First-principles data

formula  symmetry  case  method  remark  result  experiment
ZnF2  Fm-3m  -  revPBE+D3(BJ)  -  calculated direct band gap 4.186 eV  ZnF2 (P42/mnm): band gap = 7.0 eV
Hg3Sb  Pmmm  at 2 GPa  PBE  -  density of states within about 0.2 eV of the Fermi energy 0.424 states/eV per atom; Fermi velocity averaged over the Fermi surface 9.207 10⁵ m/s  -
Fe3Co2Mn7  P-4m2  -  MACE-MPA-0 (machine-learned potential)  -  minimum optical phonon frequency ω_min at the Γ point (imaginary modes negative) 76.98 1/cm  -
TaRuO4  P21/c  -  r²SCAN  doubtful  density of states within about 0.4 eV of the Fermi energy 0.331 states/eV per atom; degree of spin polarisation around E_F -83.59 %  -
YSc2In2N5  R3m  R3m order with 12% unlike pairs  PET-OMat-S (machine-learned potential)  -  Voigt–Reuss–Hill shear modulus 99.44 GPa; Hill Young's modulus E_H 249.5 GPa; frequency of the highest optical mode at Γ in the computed cell 599.2 1/cm; E − E(R-3m order, 0% unlike pairs) 2.936 meV atom⁻¹; VRH Poisson's ratio 0.254; polycrystalline P-wave velocity 6.960 km s⁻¹  -
Zr2GeO6  P-3m1  -  rigid-ion Morse (force field)  -  Voigt–Reuss–Hill shear modulus 116.1 GPa; Hill Young's modulus E_H 307.4 GPa; single-crystal elastic constant C11 416.2 GPa; single-crystal elastic constant C12 196.9 GPa; single-crystal elastic constant C13 239.4 GPa; single-crystal elastic constant C33 432.0 GPa  -
CaHfAs2  R-3m  +1% biaxial strain in the (0001) plane  SCAN  -  density of states within about 0.2 eV of the Fermi energy 0.119 states/eV per atom  -
Al5InP6  P31m  -  RPBE  -  calculated direct band gap 2.115 eV  -
Cd2PI  P3m1  +2% uniaxial strain along [11-20]  PBEsol  -  minimum optical phonon frequency ω_min at the Γ point (imaginary modes negative) 30.84 1/cm  -
Sc2InN3  P4/mmm  -  r²SCAN  -  atomic volume 12 Å^3/atom  -
GdPt3B  P6/mmm  -  PBE+U  -  max. atomic spin moment m_s 6.960 Bohr magnetons  -
orthorhombic GeS  -  -2% uniaxial strain along [001]  GW (G0W0@PBE)  -  calculated direct band gap 1.489 eV  unstrained GeS (Pnma): smallest direct gap = 1.6 eV (single crystal, room-temperature absorption)